{"compound": "B2 PtAl(110) surface", "space_group": "Pm-3m", "system": "19.7 Å film", "method": "optB88-vdW", "average DOS within approximately ±0.2 eV of the Fermi level [states/eV per atom]": 0.346}
{"compound": "ordered Mg₀.₂₅Cd₀.₇₅O", "space_group": "Amm2", "method": "DFT-PBEsol", "ρ [g/cc]": 5.847, "average nearest-neighbor distance ⟨d_NN⟩ [Å]": 2.084, "a [Å]": 3.471, "lattice parameter b [Å]": 7.017, "lattice constant c [Å]": 9.924, "average distance between Cd and its 4 nearest neighbours [Å]": 2.190}
{"compound": "Sb₂Se₃ (diantimony triselenide)", "space_group": "Pnma", "method": "PET-OMAD-S+D3(BJ) (machine-learned potential)", "atomic volume [Å³/atom]": 24.6, "experimental value": "volume 27.09 Å³/atom (diffraction)"}
{"compound": "2H-aluminum monophosphide", "method": "RPBE", "atomic volume [Å³/atom]": 21.3}
{"compound": "HfTiSe4", "space_group": "Pc", "system": "(010) surface, 6.5 Å film", "method": "DFT-PBEsol", "EA [eV]": 5.00}
{"compound": "C5 Hf4 Ta1", "space_group": "I4/m", "method": "MACE-MPA-0 (machine-learned potential)", "E_form [eV atom⁻¹]": -0.98}
{"compound": "ordered AlP₀.₅As₀.₅", "space_group": "R3m", "system": "under +1.2% of biaxial strain in the (0001) plane ({111} on the underlying cubic axes)", "method": "DFT-PBEsol", "a [Å]": 3.989, "lattice constant c [Å]": 19.18}
{"compound": "SnCuO2", "space_group": "P4/nmm", "system": "(100) surface, 3.8 Å film", "method": "DFT-PBEsol", "surface energy γ [J m-2]": 0.41}
{"compound": "Rb2S", "system": "(111) film, about 9 Å thick", "method": "WC", "EA [eV]": 0.33}
{"compound": "B2 Ga1 P3", "space_group": "P3m1", "system": "Si_P defect (next to 1 B), 1 in 12", "method": "DFT-PBEsol", "a [Å]": 3.357, "lattice constant c [Å]": 8.639, "avg. dopant–NN distance [Å]": 1.988, "volume change per atom [%]": -0.600}
{"compound": "C3 Ta2 Ti1(001) surface", "space_group": "Immm", "system": "9.4 Å film", "method": "DFT-PBE", "surface energy γ [J m-2]": 3.63}
{"compound": "AsSbSe3", "space_group": "Pnma", "system": "Si substituting for Sb, 1 in 8", "method": "optB86b-vdW", "total spin magnetic moment of the cell [Bohr magnetons]": 1, "maximum atom-resolved spin moment [Bohr magnetons]": 0.171}
{"compound": "ordered Sn₀.₅Si₀.₅O₂", "space_group": "C222₁", "system": "Hᵢ⁰ defect, 24-atom cell, from the pure elements", "method": "DFT-PBEsol", "remark": "doubtful: it includes the strain energy of another functional's geometry", "E_form [eV]": 0.19}
{"compound": "Pd2 Si2 Th1(100) surface", "space_group": "I4/mmm", "system": "6.3 Å film", "method": "DFT-PBEsol", "work function φ [eV]": 4.17}
{"compound": "B1 C2 N1", "space_group": "P222₁", "system": "P_N defect, under -0.8% of biaxial strain in the (010) plane, 1 in 8", "method": "DFT-PBEsol", "substitution energy [eV]": 4.14}
{"compound": "C2 Si1 Ti1(11-20) surface", "space_group": "R3m", "system": "9.5 Å film", "method": "MS2", "ionization potential (IP) [eV]": 4.28}